At the SevenNet-l3i5 (machine-learned potential) level, BaCa2NP [P4/mmm] shows a lowest zone-centre optic mode frequency (negative when imaginary) of -140.3 cm-1.
At the DFT (PBEsol) level, KSbSr [P63/mmc] shows an elastic stiffness c13 of 12.96 GPa, an elastic stiffness c33 of 43.77 GPa, an elastic stiffness c44 of 20.65 GPa, a ν (Hill average) of 0.232, a polycrystalline P-wave velocity of 3.540 km s⁻¹ and a transverse acoustic velocity v_T in polycrystalline form of 2.092 km s⁻¹.
According to DFT (PBEsol), Mo3W [P2/m] (remark: without LO-TO splitting) has a highest-frequency Γ mode without LO–TO splitting of 267 cm-1.
According to vdW-DF-cx, Hf3S4Se4Ti [P-3m1] has a density of states N(E) averaged over approximately E_F ± 0.4 eV of 0.167 states/eV per atom.
At the DFT (r2SCAN) level, pyrochlore O7V2Y2 (under biaxial strain of +0.75% in the (111) plane) shows a density of states N(E) averaged over approximately E_F ± 0.4 eV of 0.293 states/eV per atom, a spin polarization near E_F of 99.87 %, a largest local magnetic moment (spin contribution) of 1.093 μB, a strain energy of -15.92 meV atom⁻¹ and a half-trace of the in-plane stress tensor (compression negative) of 3.066 GPa.
At the DFT (r2SCAN) level, MnN3Sr3 [P63/m] (under biaxial strain of +1% in the (0001) plane) shows a calculated band-gap energy of 0.00 eV.
At the DFT (r2SCAN) level, Mo5Nb2 [C2/m] shows a density of states N(E) averaged over approximately E_F ± 0.2 eV of 0.493 states/eV per atom.
According to DFT (PBEsol), InLiPdZr [P4/nmm] has a formation enthalpy of -0.42 eV atom⁻¹.
According to DFT (LDA), Zn2SnGeO6 [R3] has a harmonic mean of the directional hole effective masses of 2.690 m₀.
According to r²SCAN50, AuCNO [Pm] (lattice fixed to that of AgNCO) has an energy at which optical absorption first reaches 10 per micrometre of 4.028 eV, a reflectance R at λ = 589 nm of 17.91 %, an index of refraction n for 589 nm light of 2.468, an extinction coefficient at 589 nm of 0.000, an index of refraction n for 193 nm light of 2.564 and an extinction coefficient at 193 nm of 1.645.
At the PET-OMat-S (machine-learned potential) level, CoInMgZr [P4/nmm] shows an energy relative to the ordered F-43m structure of 78.80 meV atom⁻¹.
According to optB86b-vdW, Rh4CoSi2 [R-3m] (spins 120° spiral) has a total magnetic moment per atom of 0.00 μB/atom.
At the SevenNet-l3i5 (machine-learned potential) level, ZnFe2O4 (zinc ferrite) [Imma] shows a volume per atom of 11.1 Å^3/atom. In the lab, ZnFe2O4 (Fd-3m) shows a volume of 10.74 Å³/atom (diffraction).
At the DD-r²SCANH level, C4H12F4O2Se2Sn2 [P-1] (at 1 GPa) shows a calculated band-gap energy of 6.19 eV.
According to hybrid DFT (HSE06), Cs2F6NNa [Fm-3m] (at 6 GPa) has a CBM effective mass of 1.39 m₀.
According to hybrid DFT (HSE06), O4Sn3Zn [P4mm] has a calculated direct band gap of 1.774 eV.
According to hybrid DFT (HSE06), BeMnSe2 [I-42d] has a calculated band-gap energy of 3.54 eV.
At the HISS level, AuCuP2Sr2 [P-6m2] shows a volume per atom of 22.0 Å^3/atom.
According to vdW-DF2, ZrSe2 (zirconium diselenide) [R-3m] has a formation enthalpy of -1.38 eV atom⁻¹.
According to DFT (PBEsol), VB (vanadium monoboride) [Pnma] (lattice fixed to that of MnB) has a density of states N(E) averaged over approximately E_F ± 0.2 eV of 0.226 states/eV per atom.
According to HSE12s, Ba2IKO6 [R-3] (+1.6% [11-20] uniaxial strain, lateral dimensions fixed) has a calculated direct band gap of 5.444 eV.
At the HSE06+D3 level, Br2H2Hf2STe [Pm] shows a volume per atom of 19.6 Å^3/atom.
At the PBEsol+D3(BJ) level, ZnGaAlS4 [I-4] (+1.2% biaxial strain in the (001) plane) shows a calculated direct band gap of 2.733 eV.
At the PET-OMat-S (machine-learned potential) level, Ti2Ag2CoCuAl2 [P-4m2] shows an elastic stiffness c44 of 58.76 GPa, a ν (Hill average) of 0.385, a polycrystalline P-wave velocity of 5.037 km s⁻¹, a transverse acoustic velocity v_T in polycrystalline form of 2.181 km s⁻¹ and a θ_D^el of 297.9 K.
At the HLE17 level, CoLaSi2 [Cmcm] shows a total magnetic moment per atom of 0.15 μB/atom.
At the DFT (PBEsol) level, SrYAuS3 [P21/m] shows a formation enthalpy of -1.61 eV atom⁻¹.
According to DFT (PBEsol), C4Hf4Nb [I4/m] (under biaxial strain of -3% in the (001) plane) has a density of states N(E) averaged over approximately E_F ± 0.2 eV of 0.442 states/eV per atom, a strain energy of 38.65 meV atom⁻¹ and a half-trace of the in-plane stress tensor (compression negative) of -16.43 GPa.
According to DFT (r2SCAN), Zr2PdSi2 [Immm] (at 1.5 GPa) has a calculated band-gap energy of 0.00 eV.
According to DFT (r2SCAN), CN3NbTi3 [Amm2] has a θ_D^el of 868.9 K.
According to rSCAN, ZnPb4SSe4 [I4/m] (remark: doubtful: it includes the strain energy of another functional's geometry) has a formation enthalpy of -0.62 eV atom⁻¹.
According to r²SCAN+D3(BJ), MoS8V2W [Pmm2] has a calculated band-gap energy of 0.00 eV.
According to DFT (PBEsol), CMo2Zn [R-3m] has a density of states N(E) averaged over approximately E_F ± 0.2 eV of 0.731 states/eV per atom, a Fermi-surface average of v_F of 3.665 10⁵ m/s, a G_VRH of 80.02 GPa, a Young's modulus (Voigt–Reuss–Hill average) of 210.4 GPa, an elastic stiffness c11 of 335.7 GPa and an elastic stiffness c12 of 74.99 GPa.